Formula	Symmetry	System	Theory	Remark	Result	experiment
Ti5C2N3	I4/mmm	-	DFT-PBE	-	density of electronic states g(E) within roughly 0.2 eV on either side of the Fermi level 0.336 states/eV per atom	-
CuZn2O3	P3m1	-	SevenNet-0 (machine-learned potential)	-	incompressibility 128 GPa	-
ordered Sn$_{0.2}$Ge$_{0.8}$Se	Cm, #8	(001) biaxial strain, ε = -2%	DFT-PBEsol	-	energy relative to the unstrained structure 5.731 meV per atom; mean biaxial stress (tension positive) -1.992 GPa	-
MoSi2-type AlAu$_2$	-	-	DFT-PBE	-	volume 16.8 Å³/atom	-
rock-salt PbSe	Fm-3m, #225	(110) biaxial strain, ε = +0.8%	GFN1-xTB (tight binding)	-	energy relative to the unstrained structure 1.790 meV per atom; mean biaxial stress (tension positive) 1.367 GPa	-
Sr$_2$SnNbO$_6$	P4/mmm, #123	-	r²SCAN+rVV10	-	enthalpy of formation -2.81 eV per atom	-
Mg$_5$ZnS$_5$Se	P2, #3	-	PET-OMAD-S (machine-learned potential)	-	volume 22.5 Å³/atom	-
Ti$_2$V$_2$Si$_3$Ge	Pmm2, #25	-	PET-MAD-S 1.6 (machine-learned potential)	without LO-TO splitting	highest phonon wavenumber at q = 0 (without LO–TO splitting) 432 1/cm	-
thortveitite-type In$_2$Ge$_2$O$_7$	C2/m, #12	(001) biaxial strain, ε = -1.5%	DFT-PBEsol	-	volume 12.8 Å³/atom	unstrained In2Ge2O7 (C2/m): volume = 12.73 Å³/atom (300 K, diffraction)
Zr3TiO8	Amm2	-0.5% uniaxial strain along [100]	DFT-PBE	-	distance from O to its farthest first-shell neighbor 2.094 Å; mean ε$_{trans}$ 0.190 %	-
HfZrTiN$_3$	P3m1, #156	(0001) biaxial strain, ε = +1.5%	DFT-PBEsol	doubtful: the k-mesh, or the interpolation on it, may be too coarse	density of electronic states g(E) within roughly 0.2 eV on either side of the Fermi level 0.348 states/eV per atom	-
Ta$_2$Zr$_3$C$_5$	P-6m2, #187	-	DFT-PBE	doubtful: it includes the strain energy of another functional's geometry	enthalpy of formation -0.20 eV per atom	-
MgZnO2	Cm	Cm order with 44% unlike pairs	PBE0@PBE	-	computed bandgap 4.25 eV	Mg0.5Zn0.5O (alloy): band gap = 4.5 eV (film, metastable solid solution)
Mg$_3$CdGe$_4$O$_8$	Pm, #6	-	MACE-MPA-0 (machine-learned potential)	-	volume 15.2 Å³/atom	-
β-Si$_3$N$_4$	-	-2.4% (0001) biaxial strain, out-of-plane dimension fixed	DFT-PBEsol	-	static k value 8.2	unstrained Si3N4 (P63/m): static permittivity = 7.9 (ceramic, hot-pressed, at 10 GHz)
ordered HgTe0.25Se0.25S0.5	Fmm2, orthorhombic	at the lattice parameters of In4TeSeS2	DFT-PBEsol	-	mean nearest-neighbor separation 2.664 Å; mean radius of the first coordination shell around the mercury site 3.110 Å	-
KZnP	P6$_3$/mmc, #194	(0001) biaxial strain, ε = -1%	PBE+D4	-	energy relative to the unstrained structure 2.319 meV per atom; mean biaxial stress (tension positive) -1.572 GPa	-
Fe$_3$CoS$_2$Se$_2$	Pm, #6	-	DFT-PBEsol	-	enthalpy of formation -0.37 eV per atom	-
IrCuAl	C2/m, #12	-	PET-MAD-S 1.6 (machine-learned potential)	-	enthalpy of formation -0.44 eV per atom	-
NbW$_2$MoC$_4$	Cmm2, #35	-	DFT-PBE	-	enthalpy of formation -0.21 eV per atom	-
Se	Pbam, #55	-	r²SCAN+rVV10	-	density of electronic states g(E) within roughly 0.2 eV on either side of the Fermi level 0.468 states/eV per atom	-
Li6MgF8	Fm-3m	+1% biaxial strain in the (110) plane	HSE06@PBE	-	computed bandgap 10.59 eV	-
ZrO2	Pca21	+2% biaxial strain in the (100) plane	GW (G0W0@PBE)	-	computed E$_g$^dir 5.420 eV	unstrained ZrO2 (monoclinic, P21/c): smallest direct gap = 5.3 eV (electron energy loss spectroscopy)
Ni$_7$Al$_2$Ge$_2$	P-6m2, #187	(0001) biaxial strain, ε = -2.25%	DFT-PBE	-	density of electronic states g(E) within roughly 0.4 eV on either side of the Fermi level 0.489 states/eV per atom	-
PtNiGe$_2$	Pmn2$_1$, #31	+1% (001) biaxial strain, out-of-plane dimension fixed	PET-OMat-S (machine-learned potential)	-	energy relative to the unstrained structure 2.888 meV per atom; mean biaxial stress (tension positive) 2.912 GPa	-
Ba$_2$FeNbO$_6$	P4/mmm, #123	(001) biaxial strain, ε = -1.5%	LDA+U	not the ground state; doubtful	energy relative to the unstrained structure 7.300 meV per atom; mean biaxial stress (tension positive) -5.839 GPa	-
WMoSeTe$_2$S	P3m1, #156	(0001) biaxial strain, ε = +1.5%	DFT-HSE06	-	computed bandgap 0.71 eV	-
ordered Ge$_{0.5}$Sn$_{0.5}$O$_2$	Cmmm, #65	-	LDA+U	-	volume 10.8 Å³/atom	-
VP	Fm-3m, #225	-	DFT-r2SCAN	doubtful	density of electronic states g(E) within roughly 0.2 eV on either side of the Fermi level 1.023 states/eV per atom; average v$_F$ 4.409 10⁵ m/s	-
Hf$_2$FeCo$_3$	P6$_3$/mmc, #194	-	DFT-PBE	-	largest on-site spin moment 1.910 μ_B	-
TiP	Fm-3m	-	DFT-PBEsol	-	volume 15.0 Å³/atom	-
Na3InF6	Fm-3m	-	DFT-PBE	-	computed bandgap 4.94 eV	-